We ran DFT (r2SCAN) on UAsTe [No. 129] (+1.5% biaxial strain in the (001) plane) (remark: doubtful; without LO-TO splitting) and found that its maximum zone-center phonon frequency (no LO-TO splitting) is 176 1/cm.
We ran DFT (PBEsol) on La2Te2HF [P-6m2] (remark: without LO-TO splitting) and found that its maximum zone-center phonon frequency (no LO-TO splitting) is 849 1/cm.
We ran rVV10 on C4H3Cl2NS [No. 14] (at 1.5 GPa) (remark: without LO-TO splitting) and found that its maximum zone-center phonon frequency (no LO-TO splitting) is 3167 1/cm.
When zincblende zinc polonide is calculated with DFT (r2SCAN) (remark: without LO-TO splitting), the maximum zone-center phonon frequency (no LO-TO splitting) is 157 1/cm.
We ran PET-OMat-S (machine-learned potential) on Ta7W5 [No. 65] (remark: without LO-TO splitting) and found that its maximum zone-center phonon frequency (no LO-TO splitting) is 188 1/cm.
We ran MACE-MPA-0 (machine-learned potential) on CoNi3Cu3 [No. 107] (remark: without LO-TO splitting) and found that its maximum zone-center phonon frequency (no LO-TO splitting) is 263 1/cm.
We ran DFT (PBEsol) on MnFe8Pt3 [No. 47] (remark: not the ground state; without LO-TO splitting) and found that its maximum zone-center phonon frequency (no LO-TO splitting) is 293 1/cm.
When dipotassium oxide (K2O) [No. 166] is calculated with rev-vdW-DF2 (remark: without LO-TO splitting), the maximum zone-center phonon frequency (no LO-TO splitting) is 293 1/cm.
We ran MACE-MPA-0 (machine-learned potential) on Y3Pt3Sn [No. 63] (remark: without LO-TO splitting) and found that its maximum zone-center phonon frequency (no LO-TO splitting) is 162 1/cm.
When RbKNaP [P63mc] is calculated with SevenNet-l3i5 (machine-learned potential) (remark: without LO-TO splitting), the maximum zone-center phonon frequency (no LO-TO splitting) is 175 1/cm.
We ran MACE-MPA-0 (machine-learned potential) on Ca2ScBiSn2O9 [No. 65] (remark: without LO-TO splitting) and found that its maximum zone-center phonon frequency (no LO-TO splitting) is 793 1/cm.
We ran DFT (PBEsol) on Y3Tl [No. 221] (+1.5% biaxial strain in the (111) plane) (remark: without LO-TO splitting) and found that its maximum zone-center phonon frequency (no LO-TO splitting) is 171 1/cm.
We ran Stillinger-Weber (force field) on Zn6S2SeTe3 [No. 156] (remark: without LO-TO splitting) and found that its maximum zone-center phonon frequency (no LO-TO splitting) is 416 1/cm.
When CsAlTe2 [No. 15] is calculated with SevenNet-l3i5 (machine-learned potential) (remark: without LO-TO splitting), the maximum zone-center phonon frequency (no LO-TO splitting) is 334 1/cm.
We ran DFT (PBEsol) on calcium metaborate (CaB2O4) [No. 66] (remark: without LO-TO splitting) and found that its maximum zone-center phonon frequency (no LO-TO splitting) is 1236 1/cm.
We ran PET-OMat-S+D3(BJ) (machine-learned potential) on Hg5ZnSTe5 [No. 156] (remark: without LO-TO splitting) and found that its maximum zone-center phonon frequency (no LO-TO splitting) is 244 1/cm.
When CO2 (alpha-CO2 (cubic), Pa-3) is measured, the highest zone-centre phonon is 2344 cm⁻¹ (film, 65 K, infrared transmission spectroscopy). When carbon dioxide-III (at 2 GPa) is calculated with DFT-LDA (remark: without LO-TO splitting), the maximum zone-center phonon frequency (no LO-TO splitting) is 2388 1/cm.
When Ga5AlN4As2 [Cm] is calculated with PET-OMat-S (machine-learned potential) (remark: without LO-TO splitting), the maximum zone-center phonon frequency (no LO-TO splitting) is 629 1/cm.
When Co3Ag4Cu [P2/m] is calculated with PET-OMat-S (machine-learned potential) (remark: without LO-TO splitting), the maximum zone-center phonon frequency (no LO-TO splitting) is 225 1/cm.
We ran rVV10 on ZrHfSe2Te2 [No. 10] (remark: without LO-TO splitting) and found that its maximum zone-center phonon frequency (no LO-TO splitting) is 214 1/cm.
When KAu2PO4 [No. 121] is calculated with MACE-MPA-0 (machine-learned potential) (remark: without LO-TO splitting), the maximum zone-center phonon frequency (no LO-TO splitting) is 831 1/cm.
When TiMn2B4 [No. 71] is calculated with PET-OMat-S (machine-learned potential) (remark: without LO-TO splitting), the maximum zone-center phonon frequency (no LO-TO splitting) is 817 1/cm.
When Al6AsS4 [Cmcm] is calculated with DFT (PBEsol) (remark: without LO-TO splitting), the maximum zone-center phonon frequency (no LO-TO splitting) is 421 1/cm.
When NiAuIn [Imma] is calculated with SevenNet-0 (machine-learned potential) (remark: doubtful: it relaxed to a cell whose proportions differ from the given one's by over 8%; without LO-TO splitting), the maximum zone-center phonon frequency (no LO-TO splitting) is 253 1/cm.
When Ni7Au2 [No. 162] is calculated with MACE-MPA-0 (machine-learned potential) (remark: without LO-TO splitting), the maximum zone-center phonon frequency (no LO-TO splitting) is 255 1/cm.
We ran DFT (PBEsol) on InAlB2As4 [No. 121] (remark: without LO-TO splitting) and found that its maximum zone-center phonon frequency (no LO-TO splitting) is 587 1/cm.
When Si20H46N2O2Zn2 [No. 2] is calculated with SevenNet-l3i5+D3(BJ) (machine-learned potential) (remark: doubtful: it relaxed to a cell whose proportions differ from the given one's by over 8%; without LO-TO splitting), the maximum zone-center phonon frequency (no LO-TO splitting) is 2263 1/cm.
When lithium aluminum disulfide (LiAlS2) [No. 160] is calculated with DFT (PBEsol) (remark: without LO-TO splitting), the maximum zone-center phonon frequency (no LO-TO splitting) is 497 1/cm.
When IrGe2 [No. 12] is calculated with MACE-MPA-0 (machine-learned potential) (remark: without LO-TO splitting), the maximum zone-center phonon frequency (no LO-TO splitting) is 269 1/cm.
When Pt2Ag3 [I4/mmm] is calculated with hybrid DFT (HSE06) (remark: without LO-TO splitting), the maximum zone-center phonon frequency (no LO-TO splitting) is 173 1/cm.
We ran PET-MAD-S 1.6 (machine-learned potential) on La2Ir4GeSn3 [No. 115] (remark: without LO-TO splitting) and found that its maximum zone-center phonon frequency (no LO-TO splitting) is 225 1/cm.
We ran DFT (PBEsol) on CrTiH5 [No. 71] (remark: without LO-TO splitting) and found that its maximum zone-center phonon frequency (no LO-TO splitting) is 2436 1/cm.